With B3LYP, we obtain for KSbTe2 (P4mm) an atomic volume of 42.1 Å3/atom. With PBEsol, we obtain for CsRbCa2Sb2 (P4mm) an atomic volume of 40.9 Å3/atom. Calculations on Mg3S2Se (Immm) with LDA yield an atomic volume of 18.2 Å3/atom. With r2SCAN, we obtain for Ti2NbNi (Cmmm) an atomic volume of 15.4 Å3/atom. Calculations on CdMgTe2 (P4/mmm) with WC yield an atomic volume of 26.9 Å3/atom. Calculations on Mg2ZnSe2Te (I-4m2) with r2SCAN yield an atomic volume of 27.3 Å3/atom. With MACE-MPA-0+D3(BJ) (machine-learned potential), we obtain for alpha-caesium antimony chloride (P-3m1) an atomic volume of 33.5 Å3/atom. Experimentally, Cs3Sb2Cl9 (P321) has a volume of 33.68 Å³/atom (diffraction). With MACE-MPA-0 (machine-learned potential), we obtain for trirutile zinc tantalate an atomic volume of 11.9 Å3/atom. Experiment gives ZnTa2O6 (Pbcn) a volume of 11.32 Å³/atom (diffraction). Calculations on BiAsTe3 (Cm) with r2SCAN+D3(BJ) yield an atomic volume of 32.6 Å3/atom. With HISS, we obtain for Ba2MgIn3 (Cm) an atomic volume of 32.9 Å3/atom. With r2SCAN, we obtain for BaCaZnAs2 (Cmc21) an atomic volume of 26.7 Å3/atom. Calculations on aluminium monoxycarbide (P-4m2) (-2% (001) biaxial strain) with TM yield an atomic volume of 10.9 Å3/atom. With HSE06, we obtain for CaMgPH (R-3m) an atomic volume of 18.5 Å3/atom. Calculations on ScAuS2 (R3m) with vdW-DF3-opt1 yield an atomic volume of 20.1 Å3/atom. With PET-OMat-S (machine-learned potential), we obtain for CoWP2 (P63/mmc) an atomic volume of 13.2 Å3/atom. With LDA, we obtain for RhSn2 (I4/mcm) an atomic volume of 18.9 Å3/atom. In the lab, RhSn2 (I4/mcm) shows a volume of 19.37 Å³/atom (diffraction). With MS1, we obtain for Sr2RuAlO6 (Fm-3m) (+0.5% (001) biaxial strain) (remark: not the ground state) an atomic volume of 11.7 Å3/atom. Calculations on carborundum (Cm) (P = 3 GPa) with HSE06 yield an atomic volume of 10.3 Å3/atom. Experiment gives SiC (R3m) at ambient pressure a volume of 10.33 Å³/atom (diffraction). Calculations on In2AlGaTe4 (P1) with PET-OMat-S (machine-learned potential) yield an atomic volume of 33.3 Å3/atom. Calculations on HfTiVN3 (P3m1) (-0.8% (0001) biaxial strain) with PBEsol yield an atomic volume of 9.7 Å3/atom. Calculations on ScPt2Zn3 (P6/mmm) (+0.5% (0001) biaxial strain) with HSE06 yield an atomic volume of 16.4 Å3/atom. Calculations on SrSn4Se2S3 (Immm) with vdW-DF2 yield an atomic volume of 29.5 Å3/atom. With OFR2, we obtain for SrPbFeTaO6 (F-43m) (remark: not the ground state) an atomic volume of 12.6 Å3/atom. With PBEsol, we obtain for AlPd2 (I4/mmm) an atomic volume of 14.1 Å3/atom.